DFT results

Formula & Symmetry & Case & Theory & V/N [Å³/atom] & measured \\
\hline
MgO$_4$Sc$_2$ & Fd$\bar{3}$m & - & PBE & 12 & - \\
alpha-manganese molybdate & C2/m & - & r2SCAN+U & 14 & volume = 14.23 Å³/atom (diffraction) \\
rubidium lead fluoride & Pmmn & - & r2SCAN & 22 & - \\
CuSbS2 & Pnma & - & HSEsol & 20 & volume = 20.69 Å³/atom (diffraction) \\
Cu$_{10}$Ir$_5$Os$_2$Ta$_3$ & P4/mmm & - & PBE & 14 & - \\
dicobalt arsenide & P$\bar{6}$2m & - & PBE & 12 & - \\
Ca2OsVO6 & P21/c & - & r2SCAN+U & 11 & - \\
TaTi$_6$Zr & P$\bar{6}$m2 & - & r2SCAN & 18 & - \\
aluminium phosphide & P$\bar{3}$m1 & - & r2SCAN+rVV10 & 21 & - \\
Sr5CaSn3 & Imm2 & - & r2SCAN & 42 & - \\
Pb$_4$Sr$_3$Te$_7$ & R3 & - & r2SCAN+rVV10 & 36 & - \\
AlCuTm & P$\bar{6}$2m & - & r2SCAN & 18 & - \\
CrB-type CoY & - & - & r2SCAN & 21 & - \\
trisodium vanadate & P$\bar{4}$3m & - & r2SCAN & 15 & - \\
BaLi$_2$Sn & P6$_3$mc & - & r2SCAN & 31 & - \\
potassium manganese chloride & I4/mcm & - & r2SCAN+U+rVV10 & 25 & - \\
AgAl$_2$Cl$_8$ & C2/m & - & r2SCAN+rVV10 & 27 & - \\
CuInLu & P$\bar{6}$2m & - & r2SCAN & 20 & - \\
BrO$_6$TaTi$_2$ & Cmcm & - & r2SCAN+rVV10 & 14 & - \\
AuCeGe & P6$_3$mc & - & r2SCAN & 23 & volume = 22.79 Å³/atom (diffraction) \\
AgMgPd$_2$ & I4/mmm & - & r2SCAN & 16 & - \\
InLiO$_4$Ti & Imma & - & r2SCAN & 12 & - \\
BeF$_5$Sb & P2$_1$ & - & r2SCAN & 16 & - \\
vacancy-ordered double perovskite Rb2PdCl6 & Fm-3m & - & r2SCAN+rVV10 & 26 & volume = 27.69 Å³/atom (diffraction) \\
CuNa$_6$O$_6$Pt$_2$ & Immm & - & r2SCAN & 13 & - \\
I$_2$Se$_2$TiV & Imm2 & - & r2SCAN+rVV10 & 26 & - \\
Fe$_2$Li$_3$O$_5$ & P$\bar{1}$ & - & r2SCAN+U & 9 & - \\
Au$_3$Bi$_2$In$_3$Sn$_4$ & P3m1 & - & r2SCAN & 27 & - \\
CsSe$_3$YZn & Cmcm & - & r2SCAN & 31 & volume = 29.82 Å³/atom (153 K, diffraction) \\
NbMo2N2 & P63/mmc & no spin & r2SCAN & 11 & - \\
F$_4$NaTl & I4$_1$/amd & - & r2SCAN & 13 & - \\
Mn2FeAuTe4 & P2221 & - & r2SCAN & 30 & - \\